crystal & case & theory & remark & result & lab value \\
\hline
Al$_{0.67}$Sc$_{0.33}$N, layered hexagonal, buckling suppressed by constraint, Y dopant on 8.33% of cation sites & in-plane lattice fixed to that of wurtzite (0001) at 0% biaxial strain, one Al$_{28}$Sc$_{16}$Y$_{4}$N$_{48}$ special quasirandom structure & LDA & not checked against measurements & lattice constant a 3.310 Å; c-axis length 4.485 Å & - \\
(Be, Ti)-codoped w-GaN with Be on 16.7% and Ti on 16.7% of cation sites & unstressed, disorder represented by a single Ga$_{32}$Be$_{8}$Ti$_{8}$N$_{48}$ quasirandom cell & r2SCAN+rVV10 & not checked against measurements & lattice constant a 3.146 Å; c-axis length 5.057 Å & - \\
held-flat layered hexagonal AlN with 6.25% O substituting on the anion sublattice and 2.08% charge-compensating vacancies on the cation sublattice & Al$_{47}$N$_{45}$O$_{3}$ supercell, zero stress & r2SCAN+rVV10 & not checked against measurements & lattice constant a 3.289 Å; c-axis length 4.121 Å & - \\
polar orthorhombic (Pca21) ZrO2 with Sr on 9.38% of the cation sites and compensating vacancies on 4.69% of the O sites & stress-free, one quasi-random Zr29Sr3O61 cell & r2SCAN+rVV10 & not checked against measurements & lattice constant a 5.285 Å; b 5.111 Å; c-axis length 5.168 Å & - \\
Al$_{0.67}$Sc$_{0.33}$N, layered hexagonal, buckling suppressed by constraint, B dopant on 8.33% of cation sites & unstressed, disorder represented by a single Al$_{28}$Sc$_{16}$B$_{4}$N$_{48}$ quasirandom cell & LDA & not checked against measurements & lattice constant a 3.343 Å; c-axis length 4.338 Å & - \\
AlN, layered hexagonal, buckling suppressed by constraint, B dopant on 8.33% of cation sites & in-plane lattice fixed to that of wurtzite (0001) at +2% biaxial strain, one Al$_{44}$B$_{4}$N$_{48}$ special quasirandom structure & PBEsol & not checked against measurements & lattice constant a 3.131 Å; c-axis length 4.432 Å & - \\
layered hexagonal (held flat) AlN with Lu on 16.7% of the cation sites & clamped to the wurtzite phase's (0001) plane at -2% biaxial strain, one quasi-random Al40Lu8N48 cell & r²SCAN & not checked against measurements & lattice constant a 3.147 Å; c-axis length 4.756 Å & - \\
rock salt Al0.83Sc0.17N with Ga on 33.3% of the cation sites & stress-free, one quasi-random Al24Ga16Sc8N48 cell & r2SCAN+rVV10 & - & lattice constant a 4.183 Å & - \\
zinc blende Al0.67Sc0.33N with Hf on 6.25% of the cation sites and compensating vacancies on 2.08% of the cation sites & stress-free, one quasi-random Al28Sc16Hf3N48 cell & r²SCAN & not checked against measurements & lattice constant a 4.582 Å & - \\
L21 InZrNi$_{2}$ & - & r²SCAN & - & a 6.269 Å & a = 6.288 Å \\
rutile TiO$_{2}$ & (111) film, -1% biaxial strain, space group C2/m, ideal rutile axes with a ≤ b & r2SCAN+rVV10 & not checked against measurements & a 4.550 Å; lattice constant b 4.550 Å; cell length c 2.954 Å; V/Z 30.58 Å^3; greatest deviation of any interaxial angle from 90° 0.7 ° & - \\
zinc blende Ga$_{0.75}$Sc$_{0.25}$N doped with 16.7% Lu on the cation sites & unstressed, disorder represented by a single Ga$_{28}$Sc$_{12}$Lu$_{8}$N$_{48}$ quasirandom cell & PBEsol & not checked against measurements & lattice constant a 4.682 Å & - \\